Crystal  Symmetry  Case  Theory  Remark  Magnetic moment per atom [μB per atom]  lab value
Zr2FeIr2CoAl2  P-4m2  on the lattice of Ti2FeIr2CoAl2  DFT-PBEsol  -  0.1  -
UPSe  P4/nmm  -  PBEsol+U  -  0.7  UPSe (I4/mmm): saturation moment per atom 0.3433 μB (5 K, spontaneous moment from easy-axis magnetisation)
RbLiCoSe<sub>2</sub>  I-4m2  keeping the RbLiCdSe<sub>2</sub> lattice  DFT-HSE06  -  0.6  -
Sc<sub>4</sub>Ti<sub>2</sub>N  I4/mmm  -  DFT-PBEsol  -  0.4  -
FeCoO<sub>4</sub>  Imm2  keeping the FeIrO<sub>4</sub> lattice  DFT-r2SCAN  -  0.3  -
Heusler NbCo<sub>2</sub>Al  Fm-3m  -  WC  -  0.5  saturation moment per atom 0.338 μB (at 4.2 or 5 K)
Zr<sub>3</sub>Cr<sub>2</sub>Cu  Cmmm  -  DFT-r2SCAN  -  0.8  -
Cs2MnF6  P-3m1  -  DFT-HSE06  -  0.3  -
H<sub>4</sub>MnAs<sub>3</sub>NS<sub>6</sub>  R3  (0001) plane strained biaxially by +2.25%  r2SCAN0  -  0.3  -
MnNF  Pmn2<sub>1</sub>  at a pressure of 4 GPa  DFT (LDA)  -  0.0  -
Ti2CrIr2CuGa2  Fmm2  -  DFT-r2SCAN  -  0.2  -
LiUFe4As4  Cmmm  -  optB88-vdW  -  0.0  -
Mg<sub>6</sub>MnAs<sub>2</sub>  P-62m  +1.5% axial strain in the [0001] direction  DFT-PBEsol  -  0.4  -
Co<sub>3</sub>Ni<sub>3</sub>GeSi<sub>5</sub>  Pmm2  -  DFT-r2SCAN  -  0.1  -
BaCoSe<sub>2</sub>O<sub>8</sub>  R-3  two-up, one-down spin sequence  DFT-HSE06  -  0.1  -
Sc<sub>2</sub>CrNi<sub>9</sub>  P4/mmm  keeping the Sc<sub>2</sub>CrPt<sub>9</sub> lattice  DFT-PBEsol  -  0.1  -
AgCrTeF<sub>2</sub>  P4/mmm  spin-parallel state  DFT-HSE06  -  0.7  -
Co2Pt2PdNi  P4mm  +0.75% biaxial strain in the (001) plane  DFT-r2SCAN  -  1.0  -
VCu<sub>3</sub>  P6<sub>3</sub>/mmc  -  WC  not the ground state  0.4  -
Ni<sub>5</sub>Co<sub>2</sub>Pt<sub>4</sub>  Cm  keeping the Ni<sub>5</sub>Co<sub>2</sub>Cu<sub>4</sub> lattice  DFT-r2SCAN  -  0.8  -
OsHBr<sub>2</sub>Cl<sub>4</sub>  C2/m  (100) plane strained biaxially by -1%  HSE06+D3  -  0.4  -
Mn<sub>2</sub>AlPt  P4/mmm  -  DFT-HSE06  not the ground state  2.0  -
K2NiF4-type La<sub>2</sub>NiO<sub>4</sub>  -  +4.5% strain along the [001] axis, no transverse cell relaxation  DFT-HSE06  not the ground state  0.3  -
FeAu4Cu3  Pmmm  -  PBEsol+SOC  -  0.4  -
Mn2B3  Cmcm  spins ferromagnetic  DFT-r2SCAN  -  0.9  -
VMn<sub>3</sub>Se<sub>6</sub>  R-3  (0001) plane strained biaxially by -1.6%  DFT-r2SCAN  -  1.4  -
Cr<sub>2</sub>Co  Fd-3m  keeping the Cr<sub>2</sub>Ru lattice  DFT-PBEsol  -  0.2  -
Mn<sub>2</sub>FeCoNi<sub>2</sub>  P3m1  under +1.5% shear between [11-20] and [1-100]  DFT-PBEsol  -  1.9  -
Cu2Sb-type MnAlGe  -  +1% strain along the [100] axis, no transverse cell relaxation  optB88-vdW  -  0.6  unstrained MnAlGe (Cu2Sb type, P4/nmm): saturation moment per atom 0.567 μB
Cs<sub>2</sub>RbCrF<sub>6</sub>  Fm-3m  -  LDA+U  -  0.3  -
KYCoCl<sub>6</sub>  P312  -  DFT-r2SCAN  -  0.3  -
RuCoSi  P4/nmm  (001) plane strained biaxially by -1.5%  DFT-PBEsol  -  0.2  -